Compound, Space group, System, Theory, Remark, Result, measured
aluminum arsenide, -, carbon atom occupying an arsenic lattice site adjacent to a beryllium atom occupying an aluminum lattice site, HSE06 hybrid DFT, -, E(−1/−2) - E_VBM 0.44 eV; E_CBM - E(−1/−2) 1.65 eV, -
Tm(OH)2Cl, P21/m, "(100) surface, ending in O over H, from the bulk band edges", r2SCAN+rVV10, 4f levels left out, IP 7.41 eV, -
FeLaN3, "P-1, no. 2", "neutral lanthanum vacancy defect, La-rich regime", r2SCAN meta-GGA, -, formation energy before relaxation 6.51 eV; ΔM_net 3.1 Bohr magnetons, -
HZO, "Pc, no. 7", "tantalum atom occupying a hafnium lattice site adjacent to a silicon atom occupying a hafnium lattice site, chemically ordered alloy", HSE06 hybrid DFT, shallow levels aren't counted, highest thermodynamically stable charge state 2 e, -
Pb4O(BO3)(PO4), P21/c, P vacancy, r2SCAN with HSE06 band edges, -, E(0/−1) - E_VBM 1.58 eV; E_CBM - E(0/−1) 2.33 eV; E(−1/−4) - E_VBM 1.80 eV; E_CBM - E(−1/−4) 2.11 eV; E(−4/−5) - E_VBM 2.02 eV; E_CBM - E(−4/−5) 1.89 eV, -
tetragonal barium yttrium tantalate, -, tantalum vacancy defect, r2SCAN with HSE06 band edges, further charges may be stable, E(+3/−1) - E_VBM 1.68 eV; E_CBM - E(+3/−1) 3.38 eV; E(−1/−5) - E_VBM 2.11 eV; E_CBM - E(−1/−5) 2.95 eV, -
Ba4PtO6, R-3c, "(10-11) surface, ending in O over 2 Ba, from the bulk band edges", HSE06 hybrid DFT, -, conduction band minimum below the vacuum level -0.25 eV, -
perovskite SrIrO3, Pnma, "(010) surface, ending in O over Ir", r2SCAN meta-GGA, -, work function 6.03 eV, "SrIrO3 (orthorhombic perovskite, Pnma): work function = 5.3 eV (film, XPS secondary electron cut-off)"